First-principles data

DFT (PBEsol) run on thallium(I) metaphosphate [P21/c, #14] finished: computed widest gap in the density of states around EF = 3.758 eV, computed highest occupied to lowest unoccupied eigenvalue gap = 3.758 eV
GW (G₀W₀@HSE06) run on Ca2Ta2O7 [Fd-3m] finished: computed widest gap in the density of states around EF = 4.554 eV, computed highest occupied to lowest unoccupied eigenvalue gap = 4.554 eV
r2SCAN meta-GGA run on Ta2VO6 [P42/mnm, #136], Te substituting for Ta, 25% Te (remark: not the ground state) finished: computed widest gap in the density of states around EF = 0.933 eV, computed highest occupied to lowest unoccupied eigenvalue gap = 0.000 eV
HSE06 hybrid DFT run on Ba2RuInO6 [Fm-3m, #225], P substituting for O, 1 in 18 (remark: not the ground state) finished: computed widest gap in the density of states around EF = 1.257 eV, computed highest occupied to lowest unoccupied eigenvalue gap = 1.257 eV, net spin magnetisation per cell = 8 μB, largest atomic spin magnetic moment = 1.796 μB
HSE06 hybrid DFT run on CaTl2O4 [Cmcm, #63], Ge substituting for Tl, 1 in 12 finished: computed widest gap in the density of states around EF = 0.980 eV, computed highest occupied to lowest unoccupied eigenvalue gap = 0.000 eV
BEEF-vdW run on ringwoodite (dimagnesium silicate), Pb substituting for Mg, 1 in 8 finished: computed widest gap in the density of states around EF = 2.224 eV, computed highest occupied to lowest unoccupied eigenvalue gap = 2.224 eV [experiment: undoped Mg2SiO4 (forsterite, Pnma): band gap 8.8 eV (298 K, approximate value)]
HSE06 hybrid DFT run on rocksalt strontium sulphide, neutral Sr interstitial, 32-atom cell finished: computed widest gap in the density of states around EF = 3.404 eV, computed highest occupied to lowest unoccupied eigenvalue gap = 0.000 eV [experiment: undoped SrS (rock salt, Fm-3m): band gap 4.3 eV (indirect)]
r2SCAN meta-GGA run on Ba2AuInO4 [P4/mmm, #123], Cd substituting for In, 1 in 4 (remark: doubtful: the moment doesn't fit the electron count, so bands are partly filled on this k-mesh) finished: computed widest gap in the density of states around EF = 1.625 eV, computed highest occupied to lowest unoccupied eigenvalue gap = 0.000 eV
r2SCAN meta-GGA run on Sn2CN2O [Pccn, #56], P substituting for O, 1 in 8 finished: computed widest gap in the density of states around EF = 1.447 eV, computed highest occupied to lowest unoccupied eigenvalue gap = 0.000 eV
optB88-vdW run on Nb2Co2GaBi [I-42d] finished: computed widest gap in the density of states around EF = 0.885 eV, computed highest occupied to lowest unoccupied eigenvalue gap = 0.885 eV
HSE06 hybrid DFT run on Li5NbO5 [C2/c, #15] finished: computed widest gap in the density of states around EF = 5.595 eV, computed highest occupied to lowest unoccupied eigenvalue gap = 5.595 eV
r²SCAN+rVV10 run on InGaO3 II finished: computed widest gap in the density of states around EF = 2.183 eV, computed highest occupied to lowest unoccupied eigenvalue gap = 2.183 eV [experiment: InGaO3 (β-Ga2O3 type, C2/m): band gap 3.3 eV (approximate)]
B1WC run on Ge13Si3 [R3m, #160] finished: computed widest gap in the density of states around EF = 1.055 eV, computed highest occupied to lowest unoccupied eigenvalue gap = 1.055 eV
HSE06 hybrid DFT run on Pb6S2Se3Te [P-1, #2], neutral vacancy on the S sublattice, 36-atom cell finished: computed widest gap in the density of states around EF = 0.544 eV, computed highest occupied to lowest unoccupied eigenvalue gap = 0.544 eV
HISS run on BaFe2B2O7 [R32, #155], S substituting for O (2-fold site), 1 in 28 (remark: not the ground state) finished: computed widest gap in the density of states around EF = 3.606 eV, computed highest occupied to lowest unoccupied eigenvalue gap = 3.606 eV, net spin magnetisation per cell = 40 μB, largest atomic spin magnetic moment = 4.053 μB
r²SCAN+rVV10 run on potassium tantalum oxide [Pm-3m, #221], Cl substituting for O, 1 in 24 finished: computed widest gap in the density of states around EF = 2.733 eV, computed highest occupied to lowest unoccupied eigenvalue gap = 0.000 eV [experiment: KTaO3 (Pm-3m): band gap 3.5 eV (n-type)]
DFT-LDA run on Sn3TeSe8, Bi substituting for Se (next to 3 Sn) in a sheet, 1 in 24 finished: computed widest gap in the density of states around EF = 0.282 eV, computed highest occupied to lowest unoccupied eigenvalue gap = 0.000 eV
HISS run on Cd2P3I [C2/c, #15], Br substituting for I, 1 in 6 finished: computed widest gap in the density of states around EF = 2.177 eV, computed highest occupied to lowest unoccupied eigenvalue gap = 2.177 eV [experiment: undoped Cd2P3I (C2/c): band gap 1.74 eV (powder)]
HSE06 hybrid DFT run on r-boron nitride, neutral He interstitial, 50-atom cell finished: computed widest gap in the density of states around EF = 5.429 eV, computed highest occupied to lowest unoccupied eigenvalue gap = 5.429 eV [experiment: undoped BN (3-layer polytype, R3m): optical gap 5.95 eV (8 K, micro-photoluminescence)]
r²SCAN+D3(BJ) run on Sc2S2Se [Immm, #71], Ti substituting for Sc, 1 in 18 (remark: doubtful) finished: computed widest gap in the density of states around EF = 0.830 eV, computed highest occupied to lowest unoccupied eigenvalue gap = 0.340 eV
r2SCAN meta-GGA run on InGa4Al2N7 [Cm, #8], neutral antisite Ga on the Al sublattice (site 1 of 2), 42-atom cell finished: computed widest gap in the density of states around EF = 1.394 eV, computed highest occupied to lowest unoccupied eigenvalue gap = 1.394 eV
evGW0@r²SCAN run on orthorhombic beryllium silicon nitride [Pna21, #33] finished: computed widest gap in the density of states around EF = 6.884 eV, computed highest occupied to lowest unoccupied eigenvalue gap = 6.884 eV
r2SCAN meta-GGA run on chalcopyrite CuAlS2 [I-42d], Zr substituting for Al, 1 in 10 finished: computed widest gap in the density of states around EF = 1.240 eV, computed highest occupied to lowest unoccupied eigenvalue gap = 0.717 eV [experiment: undoped CuAlS2 (chalcopyrite, I-42d): band gap 3.5 eV (298 K)]
HSE06 hybrid DFT run on In4ClI3 [Cmmm, #65], neutral vacancy on the In sublattice (next to 2 Cl and 4 I), 32-atom cell (remark: doubtful: the cell's symmetry or starting geometry may have kept it from a lower structure) finished: computed widest gap in the density of states around EF = 1.714 eV, computed highest occupied to lowest unoccupied eigenvalue gap = 0.000 eV
HSE06+D3(BJ) run on InTeI [C2/m, #12], neutral vacancy on the In sublattice, 36-atom cell finished: computed widest gap in the density of states around EF = 1.151 eV, computed highest occupied to lowest unoccupied eigenvalue gap = 1.151 eV, net spin magnetisation per cell = 1 μB, largest atomic spin magnetic moment = 0.403 μB
HSE06 hybrid DFT run on scandium orthoaluminate perovskite [Pnma, #62], Te substituting for Al, 1 in 8 finished: computed widest gap in the density of states around EF = 1.670 eV, computed highest occupied to lowest unoccupied eigenvalue gap = 1.613 eV, net spin magnetisation per cell = 1 μB, largest atomic spin magnetic moment = 0.188 μB
HSE06 hybrid DFT run on RbNaMg2P2 [P4mm], As substituting for P (site 2 of 2), 12.5% As finished: computed widest gap in the density of states around EF = 1.836 eV, computed highest occupied to lowest unoccupied eigenvalue gap = 1.836 eV
HISS run on In2Al3N5 [R3m, #160] finished: computed widest gap in the density of states around EF = 2.854 eV, computed highest occupied to lowest unoccupied eigenvalue gap = 2.854 eV
HSE06 hybrid DFT run on ZnIr2Te4 [I41/amd], In substituting for Zn, 1 in 4 finished: computed widest gap in the density of states around EF = 0.753 eV, computed highest occupied to lowest unoccupied eigenvalue gap = 0.000 eV
evGW@r²SCAN run on Rb3NbSe3Te [R3m, #160], neutral antisite Nb on the Te sublattice, 32-atom cell finished: computed widest gap in the density of states around EF = 2.214 eV, computed highest occupied to lowest unoccupied eigenvalue gap = 2.214 eV
DD-RSH-CAM run on Ca2MnSnSe4 [P2/m], neutral Mn vacancy, 32-atom cell (remark: doubtful: the moment doesn't fit the electron count, so bands are partly filled on this k-mesh) finished: computed widest gap in the density of states around EF = 1.877 eV, computed highest occupied to lowest unoccupied eigenvalue gap = 0.000 eV, net spin magnetisation per cell = 14 μB, largest atomic spin magnetic moment = 4.661 μB
mTASK run on ScSbO4 [C2/c], neutral Sc vacancy, 24-atom cell finished: computed widest gap in the density of states around EF = 2.042 eV, computed highest occupied to lowest unoccupied eigenvalue gap = 0.000 eV